{"formula": "Sn", "case": "slab cut parallel to the (001) plane, t ≈ 9 Å, outermost Sn atoms replaced with As", "xc": "r²SCAN", "work function [eV]": 4.34}
{"formula": "Co2NiSi6 (11-20) surface", "sg": "P-3m1", "case": "5.6 Å thick film", "xc": "PBEsol", "E_surf [J/m2]": 1.89}
{"formula": "Sb7AsS12", "sg": "Pm", "xc": "LDA", "remark": "doubtful", "directionally averaged hole effective mass (harmonic mean) [m0]": 0.719}
{"formula": "Fe2Co", "case": "(001) film, about 12 Å thick ({110} on the underlying cubic axes)", "xc": "PBEsol", "net spin moment [μB per atom]": 2.36}
{"formula": "TiBe12", "sg": "C2/m", "case": "neutral Be-site vacancy (12-fold site), Ti-rich environment, 26 atoms per supercell", "xc": "PBEsol", "E_form [eV]": 1.53}
{"formula": "WMoS4", "sg": "Cm", "case": "sheet, 1 layer", "xc": "LDA", "VBM depth below vacuum [eV]": 6.02}
{"formula": "NaKI2 (11-20) surface", "sg": "R-3m", "case": "4.7 Å thick film", "xc": "LDA", "E_surf [J/m2]": 0.27}
{"formula": "3C-SiC (110) surface", "sg": "F-43m", "case": "slab thickness 10.8 Å, H-passivated", "xc": "revPBE", "remark": "doubtful: it includes the strain energy of another functional's geometry", "E_surf with the bulk solid and H2 molecules as reference states [J/m2]": -0.105}
{"formula": "SiGe", "sg": "P-3m1", "case": "neutral Si vacancy (next to 3 Ge and 1 Si), under -1.2% of biaxial strain in the (0001) plane, 32-atom cell, Si-rich", "xc": "PBEsol", "E_form [eV]": 2.15}
{"formula": "Fe2CoAu", "sg": "Pmmm", "xc": "PET-OMat-S (machine-learned potential)", "volume [Å³/atom]": 13.2}
{"formula": "BiSbTe3", "sg": "P21/m", "case": "ultrathin sheet, 1-layer", "xc": "PBE+D3(BJ)", "⟨dNN⟩ [Å]": 3.024, "thickness t measured between outermost atomic centres [Å]": 7.509, "lattice parameter a [Å]": 4.285, "unit cell dimension b [Å]": 7.439}
{"formula": "W3MoS7Te", "sg": "Cm", "case": "sheet, 2 layers", "xc": "r2SCAN+D3(BJ)", "remark": "doubtful", "conduction band minimum below the vacuum level [eV]": 3.69}
{"formula": "IrPt (11-20) surface", "sg": "R-3m", "case": "5.5 Å thick film", "xc": "PBEsol", "⟨dNN⟩ [Å]": 2.568, "height difference between the highest and lowest nuclei in the film [Å]": 4.037, "smallest interatomic separation [Å]": 2.543}
{"formula": "In2PSb (11-20) surface", "sg": "R3m", "case": "8.8 Å thick film", "xc": "PBEsol+D3(BJ)", "VBM depth below vacuum [eV]": 4.78}
{"formula": "ZnSnO3", "sg": "R32", "case": "neutral Zn vacancy, 40-atom cell, from the pure elements", "xc": "PBEsol", "E_form [eV]": 5.82}
{"formula": "AuLa (010) surface", "sg": "Cmcm", "case": "5.7 Å thick film", "xc": "vdW-DF", "E_surf [J/m2]": 0.92}
{"formula": "ReSTe", "sg": "F-43m", "xc": "PET-MAD-S 1.6 (machine-learned potential)", "volume [Å³/atom]": 21.3, "experimental value": "volume = 21.19 Å³/atom (diffraction)"}
{"formula": "Ni2GeSi (010) surface", "sg": "P21/m", "case": "3.4 Å thick film", "xc": "PBE", "⟨dNN⟩ [Å]": 2.256, "height difference between the highest and lowest nuclei in the film [Å]": 3.098, "smallest interatomic separation [Å]": 2.213}
{"formula": "AlTi2C MAX phase", "sg": "P63/mmc", "xc": "PBEsol", "lattice parameter a [Å]": 3.040, "c lattice constant [Å]": 13.64, "experimental value": "a = 3.04 Å (Cr2AlC type)"}
{"formula": "orthorhombic FeS2", "case": "neutral S-site vacancy, Fe-rich environment, 24 atoms per supercell", "xc": "PBEsol", "E_form [eV]": 2.36}
{"formula": "Zn2CdSb2P4", "sg": "P-42m", "xc": "PBE", "remark": "doubtful: the cell and its end members may not have kept one structure", "ΔE_mix vs. P-43m Zn3Sb2P4 and P-43m Cd3Sb2P4 [meV per atom]": -6.538}
{"formula": "tetragonal FeTe", "sg": "P4/nmm", "case": "sheet, 1 layer", "xc": "PBE+D3(BJ)", "⟨dNN⟩ [Å]": 2.548, "thickness t measured between outermost atomic centres [Å]": 3.678, "lattice parameter a [Å]": 3.578}
{"formula": "PbGe", "sg": "F-43m", "xc": "LDA", "mean density of states in a window of roughly ±0.2 eV centred on EF [states/eV per atom]": 0.207, "average electron speed at the Fermi level [10⁵ m/s]": 8.201}
{"formula": "SnGeO4", "sg": "P-421m", "case": "(100) surface, 4.6 Å film", "xc": "PBE", "VBM depth below vacuum [eV]": 8.22}
{"formula": "monoclinic Cr3Se4 (110) surface", "case": "7.0 Å thick film", "xc": "PBE", "E_surf [J/m2]": 0.55}
{"formula": "Nb5CN4", "sg": "I4/m", "xc": "PBEsol", "lattice parameter a [Å]": 6.977, "c lattice constant [Å]": 4.368, "theoretical density [g/cc]": 8.318, "⟨dNN⟩ [Å]": 2.164, "smallest interatomic separation [Å]": 2.148}
{"formula": "SnHfO4", "sg": "Cmmm", "case": "neutral Sn on the Hf site, 24-atom host supercell, chemical potentials taken from the elemental phases", "xc": "LDA", "E_form [eV]": 6.33}
{"formula": "AlN", "case": "neutral interstitial Al, calculated in a cell of 48 atoms", "xc": "PBE", "M_tot per cell [μ_B]": 1, "largest local spin magnetic moment μ_spin [μ_B]": 0.035}
{"formula": "C3Si5 (11-20) surface", "sg": "R3m", "case": "7.9 Å thick film", "xc": "PBE", "mean density of states in a window of roughly ±0.2 eV centred on EF [states/eV per atom]": 0.290}
{"formula": "TiGeSi2C2Sn2", "sg": "P3m1", "xc": "PBE", "net spin moment [μB per atom]": 0.29}
{"formula": "In4Al5Ni6", "sg": "R3", "xc": "PBEsol", "remark": "doubtful: it includes the strain energy of another functional's geometry", "ΔE_mix vs. P-3m1 Ni2In3 and P-3m1 Ni2Al3 [meV per atom]": 40.26}
{"formula": "orthorhombic TiYO3 (001) surface", "case": "7.8 Å thick film", "xc": "LDA", "mean density of states in a window of roughly ±0.2 eV centred on EF [states/eV per atom]": 0.607}